Computed values

- tetragonal ordered PtSe0.25S0.75 (I-42m): SG4 volume per atom 18.9 Å³/atom
- rhombohedral Zr2B (R-3m): HSE06 volume per atom 16.9 Å³/atom
- Pb3Ge11 (R3m): PBEsol volume per atom 26.5 Å³/atom
- rhombohedral Mg2SCl2 (R-3m): r²SCAN+D4 volume per atom 20.2 Å³/atom
- rhombohedral KN3 (R-3m): MS1 volume per atom 20.9 Å³/atom [observed: KN3 (I4/mcm): volume = 16.62 Å³/atom (diffraction)]
- cubic AlCuNiTi (F-43m), -1% equibiaxial strain in (001): optB86b-vdW volume per atom 12.9 Å³/atom
- monoclinic SnTlAlHgBr4 (Cm): PBEsol volume per atom 30.3 Å³/atom
- VZnGa2 (P4/mmm): MS2 volume per atom 14.2 Å³/atom
- white tin (Sn), -1% [001] uniaxial strain: PET-MAD-S 1.6 (machine-learned potential) volume per atom 27.4 Å³/atom [observed: unstrained Sn (I41/amd): volume = 27.06 Å³/atom (298 K, diffraction)]
- tetragonal ScYO2S (P4mm): r2SCAN volume per atom 17.1 Å³/atom
- orthorhombic CO2 (Pnma), under 3 GPa: r²SCAN+D3(BJ) volume per atom 11.7 Å³/atom [observed: CO2 (Pa-3) at ambient pressure: volume = 14.82 Å³/atom (150 K, diffraction)]
- tetragonal BCl (P4_2/nmc), under 0.5 GPa: rVV10 volume per atom 20.1 Å³/atom [observed: BCl (P42/nmc) at ambient pressure: volume = 22.29 Å³/atom (diffraction)]
- monoclinic In5P3AsSb (Cm), +2.25% equibiaxial strain in (001): PET-MAD-S 1.6 (machine-learned potential) volume per atom 28.6 Å³/atom
- tetragonal Au2Nb (I4/mmm): r²SCAN+rVV10 volume per atom 17.3 Å³/atom [observed: Au2Nb (P6/mmm): volume = 16.69 Å³/atom (diffraction)]
- hexagonal MoN2 (P6_3/mmc), under 10 GPa: PBEsol volume per atom 9.1 Å³/atom
- KAlO3 (P4mm): r2SCAN volume per atom 13.8 Å³/atom